C44H32 (P-1): calculated and measured properties

Volume: calculated: r²SCAN+rVV10 9.28 Å³/atom | measured: 9.82 Å³/atom (173 K, diffraction)